Q: What does vdW-DF-cx give for a mercury-on-silver substitution (HgAg) in monoclinic AgNCO [#11] (1 in 8) (remark: doubtful: it includes the strain energy of another functional's geometry)?
A: The substitutional energy is 0.85 eV.

Task: estimate the r²SCAN result for tetragonal IrIn8O8 [#139].
Answer: a-axis lattice constant 7.258 Å and c 10.26 Å

Q: What does PBEsol give for orthorhombic Ra4TeSH4 [#65]?
A: The reciprocal of the direction-averaged inverse hole effective mass is 1.370 m0, the polycrystalline shear modulus in the Voigt-Reuss-Hill approximation is 14.15 GPa, the Young's modulus (Voigt–Reuss–Hill average) is 37.25 GPa, the ω_max(Γ) of the simulation cell is 850.5 cm-1, the energy of mixing ΔE_mix (reference states: Ra2TeH2 and Ra2SH2, both in space group I4/mmm) is 25.11 meV atom⁻¹ and the Poisson's ratio (Voigt–Reuss–Hill average) is 0.316.

Task: estimate the r2SCAN+D3(BJ)-ATM result for a (11-20)-oriented surface of trigonal In2AlNAs2 [#156] (7.9 Å film).
Answer: CBM depth below vacuum 4.43 eV

Task: estimate the r²SCAN result for a tantalum-on-titanium substitution (TaTi) in tetragonal TiRh3In2 [#123] (1 in 4).
Answer: near-Fermi-level density of states (DOS, window half-width ≈ 0.4 eV) 0.544 states/eV per atom

Q: What does PBEsol give for a neutral ruthenium vacancy defect (VRu) (site 4 of 4) in tetragonal Ti3Ru8Al5 [#107] (32-atom cell)?
A: The near-Fermi-level density of states (DOS, window half-width ≈ 0.4 eV) is 0.624 states/eV per atom.

Task: estimate the rVV10 result for a boron-on-selenium substitution (BSe) in a sheet of Pd2Te2SeS (1 in 4).
Answer: substitutional energy 2.56 eV

Q: What does MGGAC give for a neutral Zr-on-Ti antisite in ZrTiSi [P4/nmm] (24-atom cell)?
A: The near-Fermi-level density of states (DOS, window half-width ≈ 0.4 eV) is 0.726 states/eV per atom.

Task: estimate the r²SCAN result for tetragonal La2Pd3ZnGe4 [#115].
Answer: a-axis lattice constant 4.338 Å and c 10.37 Å

Task: estimate the HSE06 result for a (0 1 0)-oriented surface of orthorhombic ordered Hg0.6Zn0.4Te [#44] (11.2 Å film).
Answer: mean nearest-neighbor separation 2.702 Å, distance between the top and bottom atomic planes of the slab 9.180 Å and shortest interatomic distance 2.641 Å

Q: What does HSE12s give for rhombohedral YRh2PdGa4 [#166]?
A: The theoretical E_g is 0.00 eV.

Q: What does BEEF-vdW give for a molybdenum-on-niobium substitution (MoNb) in niobium gallium carbide MAX phase [#194] (1 in 16)?
A: The near-Fermi-level density of states (DOS, window half-width ≈ 0.4 eV) is 0.421 states/eV per atom.

Task: estimate the HSE06 result for a palladium-on-nickel substitution (PdNi) in wolframite-type nickel molybdate (1 in 4) (remark: doubtful: a missing or small moment may come from starting with too little spin, or none).
Answer: theoretical largest gap near E_F 1.363 eV, theoretical energy gap between occupied and unoccupied states 0.000 eV and total spin moment m_s of the cell 6 Bohr magnetons
In experiments on undoped NiMoO4 (P2/c), the band gap is 1.7 eV (polycrystal, 295 K, optical reflectance edge).

Q: What does HSE06 give for a (1 0 0)-oriented surface of tetragonal LaIr2GeSi [#107] (8.3 Å film)?
A: The near-Fermi-level density of states (DOS, window half-width ≈ 0.2 eV) is 0.284 states/eV per atom.

Task: estimate the r2SCAN-L result for a bismuth-on-niobium substitution (BiNb) in cubic Ti3NbN4 [#221] (1 in 4).
Answer: near-Fermi-level density of states (DOS, window half-width ≈ 0.4 eV) 0.433 states/eV per atom

Q: What does PBEsol+DMFT give for tetragonal FeRhSe2 [#115]?
A: The largest long-lived d-shell local moment in the paramagnetic state is 0.463 Bohr magnetons, the max. instantaneous d moment is 1.960 Bohr magnetons and the mass enhancement factor is 1.409.

Q: What does PBEsol give for a neutral Ga vacancy in LaZn2GaGe [P4/nmm] (40-atom cell)?
A: The near-Fermi-level density of states (DOS, window half-width ≈ 0.4 eV) is 0.287 states/eV per atom.

Q: What does r2SCAN+SOC give for a (11-20)-oriented surface of rhombohedral VTa2NbC4 [#160] (7.7 Å film)?
A: The workfunction is 3.93 eV.

Task: estimate the r²SCAN result for a (11-20)-oriented surface of δ-Al3Ni2 (4.0 Å film).
Answer: mean nearest-neighbor separation 2.400 Å, distance between the top and bottom atomic planes of the slab 2.163 Å and shortest interatomic distance 2.386 Å

Task: estimate the vdW-DF2 result for a copper-on-platinum substitution (CuPt) (next to 6 S) in a sheet of Pt3SeS5 (1 in 9).
Answer: total spin moment m_s of the cell 1 Bohr magnetons and maximum local spin moment 0.223 Bohr magnetons

Task: estimate the MACE-MPA-0 (machine-learned potential) result for a neutral magnesium vacancy defect (VMg) (next to 4 Au, 2 Mg and 8 Zn) in orthorhombic Mg2AuZn3 [#69] (36-atom cell, from the pure elements).
Answer: E_form 1.08 eV

Q: What does PBEsol give for the (100) surface of MgSn2Sb2 [Cmc21] (9.5 Å film)?
A: The surface energy is 0.45 J/m^2.

Q: What does PBEsol give for Hf3Ni2Ge3 [Cmcm]?
A: The formation energy per atom is -0.78 eV atom⁻¹.

Task: estimate the vdW-DF3-opt2 result for the (001) surface of RuH [Fm-3m] (11.9 Å film) (remark: doubtful: it includes the strain energy of another functional's geometry).
Answer: surface energy 2.01 J/m^2

Task: estimate the PET-OMat-S (machine-learned potential) result for the (010) surface of Ti2Nb2CN3 [C2/m] (6.1 Å film).
Answer: surface energy 2.47 J/m^2

Task: estimate the PBEsol result for rhombohedral InGa3PSb3 [#160].
Answer: near-Fermi-level density of states (DOS, window half-width ≈ 0.4 eV) 0.056 states/eV per atom

Task: estimate the r²SCAN result for Au substituting for Fe (next to 6 Ga and 3 U) in U3Fe2PtGa3 [P3] (1 in 6) (remark: doubtful: it includes the strain energy of another functional's geometry).
Answer: substitutional energy -1.16 eV

Q: What does PBEsol give for monoclinic ordered Rb0.2K0.8F [#12] (remark: doubtful)?
A: The reciprocal of the direction-averaged inverse hole effective mass is 2.698 m0.

Q: What does BEEF-vdW give for a (1 1 0)-oriented surface of tetragonal PdZn8 [#139] (11.5 Å film)?
A: The workfunction is 4.51 eV.

Task: estimate the r²SCAN result for wurtzite cadmium selenide.
Answer: theoretical E_g 1.09 eV
Measurements on CdSe (P63mc) find a band gap of 1.74 eV (300 K).

Q: What does MS1 give for Au substituting for P (site 4 of 4) in beta-ZnP2 [P21/c] (1 in 16) (remark: doubtful: it includes the strain energy of another functional's geometry)?
A: The substitutional energy is 1.71 eV.

Q: What does SCAN give for the (11-20) surface of PbSnTe2 [R-3m] (11.2 Å film)?
A: The CBM depth below vacuum is 4.34 eV.